crystal & space group & system & method & remark & result & experimental value \\
\hline
Ag4ZnIn2 & C2/m & - & SG4 & - & electronic density of states near the Fermi level (within about 0.2 eV) 0.287 states/eV per atom & - \\
MgMnRhPt & No. 216 & (110) face, 8.6 Å thick layer & TASK & - & vacuum work function 3.93 eV & - \\
InGaZnO4 & No. 160 & Zr on the Ga site, 1 in every 4 substituted & DFT-HSE06 & - & calculated max. energy gap near EF 2.729 eV; calculated gap between the highest occupied and lowest unoccupied levels 0.000 eV & undoped InGaZnO4 (R-3m): band gap 3.27 eV (powder, optical gap) \\
CrFeSi & F-43m & (110) surface, 5.6 Å film & MS2 & doubtful & total magnetic moment per atom 0.78 μB per atom & - \\
Hf6In2N & No. 164 & (0001) face, 10.2 Å thick layer & DFT-r2SCAN & - & vacuum work function 4.32 eV & - \\
Mn2Fe2Ni & No. 8 & - & DFT-r2SCAN & - & electronic density of states near the Fermi level (within about 0.4 eV) 1.391 states/eV per atom & - \\
Ca2Pt7GaSi3 & No. 119 & Bi on the Si site (5-fold site), 1 in every 6 substituted & DFT-r2SCAN & - & electronic density of states near the Fermi level (within about 0.4 eV) 0.311 states/eV per atom & - \\
HfV2P & No. 63 & neutral B in an interstitial position, 24-atom supercell & DFT (LDA) & - & electronic density of states near the Fermi level (within about 0.4 eV) 0.577 states/eV per atom & - \\
ordered Ag3In0.5Al0.5 & No. 123 & Pb on the Ag site (next to 8 Ag, 2 Al and 2 In), 1 in every 24 substituted & DFT-r2SCAN & - & substitution energy 0.82 eV & - \\
TaPd2 & No. 71 & (100) face, 4.3 Å thick layer & DFT-r2SCAN & - & average nearest-neighbor distance 2.680 Å; vertical distance between the film's topmost and bottommost nuclei 2.788 Å; shortest nearest-neighbor distance 2.519 Å & - \\
CaSn2S3 & No. 139 & (110) face, 8.6 Å thick layer & HSEsol & - & calculated direct gap Eg,dir 1.138 eV & - \\
CsAgCl2 & No. 129 & (100) face, 5.0 Å thick layer & WC & doubtful: it includes the strain energy of another functional's geometry & surface energy 0.16 J m⁻² & - \\
SrAg2BiF8 & P-1 & neutral F vacancy (next to 1 Ag, 1 Bi and 1 Sr), 36-atom cell & DFT-PBEsol & doubtful: the average over energy may be far from the value at the Fermi level itself, and can even change the other way & electronic density of states near the Fermi level (within about 0.4 eV) 0.509 states/eV per atom & - \\
HfTa2MoC4 & No. 119 & neutral Hf vacancy, 32-site supercell, all Δμ = 0 relative to the elemental phases & DFT (LDA) & doubtful: it includes the strain energy of another functional's geometry & formation enthalpy 5.74 eV & - \\
Hg3SSe2 & No. 36 & - & DFT-PBEsol & - & heat of formation -0.20 eV/atom & - \\
TaWAu & - & (100) thin film, ~8 Å thick, outermost Au replaced by Ag & DFT-HSE06 & - & calculated E_gap 0.00 eV & - \\
CsNaHgTe2 & No. 119 & neutral Te on the Hg site, 45-site supercell, all Δμ = 0 relative to the elemental phases & DFT (LDA) & doubtful: it includes the strain energy of another functional's geometry & formation enthalpy 1.02 eV & - \\
BaSrPdGa & R3m & - & N12-SX & - & calculated E_gap 0.00 eV & - \\
CuMoO4-III & No. 2 & - & GAM & not the ground state; doubtful: the moment doesn't fit the electron count, so bands are partly filled on this k-mesh & largest local magnetic moment (spin contribution) 0.539 Bohr magnetons & - \\
MnWN2 & No. 194 & Cr on the W site, 1 in every 8 substituted & MACE-MPA-0 (machine-learned potential) & - & substitution energy 0.30 eV & - \\
Ir3Si & I4/mcm & Ge substituting for Si, 25% Ge & DFT-PBEsol & - & electronic density of states near the Fermi level (within about 0.4 eV) 0.593 states/eV per atom & - \\
HfNAt & Pmmn & - & r2SCAN+D3(BJ) & - & heat of formation -1.67 eV/atom & - \\
Y4AlS6 & No. 5 & - & DFT-r2SCAN & - & volume per atom 22.2 A^3/atom & - \\
Cr2Al3 & P4132 & (001) surface, 11.3 Å film & DFT-PBEsol & doubtful & vacuum work function 4.34 eV & - \\